Computed values

## Ca8La8Mn7Fe8HfO48 (space group P1)
r2SCAN+U results
bulk modulus: 183 GPa

## Ga2Mg2Se3S2 (space group P-3m1, #164)
HSE06 results
calculated band gap Eg: 1.59 eV

## Bi2SnGa4Te (space group I-42m, #121)
HSE06+D3 results
net magnetic moment μ: 0.00 Bohr magnetons per atom

## Y2LaTe4 (space group Cmcm, #63)
r2SCAN+rVV10 results
bulk modulus: 52 GPa

## V7Ti4CuO28 (space group P1, #1)
r2SCAN results
bulk modulus: 46 GPa

## Al5Co2Hf (101) surface (space group I4/mmm, #139)
r2SCAN results
work function Φ: 4.55 eV

## Na3MoN3 (space group Cc)
r2SCAN+rVV10 results
V/N: 14.8 Å^3/atom

## CuCaSi2 (space group P2_1/m, #11)
r2SCAN results
D_calc: 3.78 g/cc
E_compound − E_competing phases: 34 meV/atom
atomization energy per atom: 4.26 eV per atom
N(EF): 0.18 per eV per atom

## ZnBa2Sb2 (space group Ibam, #72), temperature: 300, doping: 20
scattering in proportion to the density of states in r2SCAN with spin-orbit coupling results
S (n-type, 10²⁰ cm⁻³, 300 K, τ ∝ 1/DOS): -117 uV/K
S (p = 10²⁰ cm⁻³, T = 300 K, τ⁻¹ ∝ DOS): 60 uV/K

## ilmenite-type magnesium titanate (10-14) surface
r2SCAN+U results
surface energy γ: 1.17 J m-2

## monocalcium aluminate (space group P2_1, #4)
r2SCAN results
static dielectric constant κ: 8.7

## CoSi3P3 (space group P21)
HSE06 results
calculated smallest direct band-gap energy Eg,dir: 2.05 eV
experiment: smallest direct gap 1.63 eV (powder, diffuse reflectance)

## In (space group I4/mmm), (001) surface
r2SCAN results
surface energy γ: 0.35 J m-2
experiment: In (I4/mmm): mean surface energy 0.674 J/m² (high temperature, near melting point)

## cadmium telluride
HSE06 results
calculated smallest direct band-gap energy Eg,dir: 1.49 eV
calculated fundamental gap including spin–orbit effects: 1.19 eV
D_calc: 5.61 g/cc
E_compound − E_competing phases: -356 meV/atom
experiment: band gap 1.44 eV (cubic, direct), band gap 1.4 eV (298 K, direct), density 5.86 g/cm³ (cubic)

## Zn2PdMg (space group I4/mmm, #139), neutral Zn vacancy
r2SCAN results
vacancy-induced change in total magnetic moment: 0.00 μB

## Ir2HfMg (110) surface (space group Fm-3m, #225)
r2SCAN results
surface energy γ: 2.32 J m-2